Simulation summary

According to r2SCAN0, monoclinic Ge₂BiInTe₅ (space group Cm, no. 8) has a mean atomic volume of 32.6 Å³ per atom.
According to GGA-PBEsol, trigonal Cs₃NaMoWO₈ (space group P3m1, no. 156) (+1% (0001) biaxial strain) has a mean atomic volume of 20.5 Å³ per atom.
At the HISS level, tetragonal ZrGa₂Al₃ (space group P-4m2, no. 115) shows a mean atomic volume of 18.0 Å³ per atom.
According to HSE, rhombohedral SrMnF₆ (space group R-3m, no. 166) has a mean atomic volume of 12.7 Å³ per atom.
In the lab, MgTe (P63mc) at ambient pressure shows a volume of 32.42 Å³/atom (diffraction). According to HSE, MgTe (space group P42/mnm) (at 4 GPa) has a mean atomic volume of 24.3 Å³ per atom.
When unstrained SiO2 (C2/c) is measured, the volume is 11.38 Å³/atom (diffraction). At the GGA-PBEsol level, coesite (SiO₂) (+1.2% (100) biaxial strain) shows a mean atomic volume of 11.8 Å³ per atom.
At the LDA level, MgPdGa (space group P-6m2) shows a mean atomic volume of 15.7 Å³ per atom.
Experiment gives CsO4Br (I41/amd) a volume of 20.42 Å³/atom (diffraction). According to GGA-PBEsol, cubic CsO₄Br (space group F-43m, no. 216) has a mean atomic volume of 22.3 Å³ per atom.
According to rMS-RPBEl, orthorhombic Al₂Ga₃N₄P (space group Imm2, no. 44) has a mean atomic volume of 12.8 Å³ per atom.
At the HSE level, IrGe2 (space group Pnnm) shows a mean atomic volume of 17.0 Å³ per atom.
In the lab, Mg2NF (I41/amd) at ambient pressure shows a volume of 11.00 Å³/atom (diffraction). At the OFR2 level, tetragonal Mg₂NF (space group I4₁/amd, no. 141) (5 GPa) shows a mean atomic volume of 10.4 Å³ per atom.
According to GGA-PBEsol, monoclinic CaYLiS₃ (space group C2/m, no. 12) has a mean atomic volume of 20.5 Å³ per atom.
Experiment gives C (Fd-3m) a volume of 5.67 Å³/atom (313 K, diffraction). According to LDA, cubic C (space group Fd-3m, no. 227) has a mean atomic volume of 5.6 Å³ per atom.
At the GGA-PBEsol level, trigonal Mg₂Cd₄S₃Se₃ (space group P3m1, no. 156) (4.5 GPa) shows a mean atomic volume of 23.9 Å³ per atom.
At the rVV10 level, tetragonal AlBN₂ (space group P-4m2, no. 115) (-1.5% uniaxial deformation along [100]) shows a mean atomic volume of 8.1 Å³ per atom.
At the GGA-PBEsol level, cubic HfNi₅ (space group F-43m, no. 216) shows a mean atomic volume of 11.9 Å³ per atom.
According to GGA-PBEsol, cubic Co₇Ge (space group Fm-3m, no. 225) has a mean atomic volume of 10.6 Å³ per atom.
At the r²SCAN level, rhombohedral YFeB₂O₆ (space group R-3, no. 148) (remark: not the ground state) shows a mean atomic volume of 10.4 Å³ per atom.
According to GGA-PBEsol, rhombohedral NiSiO₃ (space group R-3, no. 148) has a mean atomic volume of 8.7 Å³ per atom.
According to r²SCAN, Li2MgZnAs2 (space group P-4m2) has a mean atomic volume of 18.4 Å³ per atom.
According to HSE, Ti3Nb3C4N2 (space group P4mm) has a mean atomic volume of 10.3 Å³ per atom.
According to LDA, ScSbS3 (space group R3c) has a mean atomic volume of 22.2 Å³ per atom.
At the vdW-DF-C09 level, RbLiCu2Br4 (space group I222) shows a mean atomic volume of 27.0 Å³ per atom.
Measurements on unstrained BaSe3 (P-421m) find a volume of 28.15 Å³/atom (diffraction). According to r²SCAN, tetragonal BaSe₃ (space group P-42₁m, no. 113) (+3.6% uniaxial deformation along [100]) has a mean atomic volume of 29.3 Å³ per atom.
At the MS0 level, trigonal HfNb₂TaN₄ (space group P3m1, no. 156) shows a mean atomic volume of 10.7 Å³ per atom.
According to OFR2, monoclinic Na₂YBiO₄ (space group P2/m, no. 10) has a mean atomic volume of 14.2 Å³ per atom.
According to GGA-PBEsol, trigonal Hf₂ZrCN₂ (space group P3m1, no. 156) (-1.5% uniaxial deformation along [11-20]) has a mean atomic volume of 11.8 Å³ per atom.
At the r²SCAN level, trigonal In₂GaTe₂Se (space group P-3m1, no. 164) (+3% (11-20) biaxial strain) shows a mean atomic volume of 27.8 Å³ per atom.
According to r2SCAN+D3(BJ), orthorhombic F (space group Fmmm, no. 69) (2 GPa) (remark: doubtful) has a mean atomic volume of 12.4 Å³ per atom.
According to SCAN+rVV10, 1T-HfSe₂ (space group P-3m1, no. 164) (-0.5% uniaxial deformation along [0001]) has a mean atomic volume of 24.9 Å³ per atom.
At the r2SCAN+D4 level, monoclinic Na₂CuGaF₆ (space group C2/m, no. 12) shows a mean atomic volume of 13.6 Å³ per atom.
At the r2SCAN-L level, tetragonal Ti₄IrAu (space group P4/mmm, no. 123) shows a mean atomic volume of 16.3 Å³ per atom.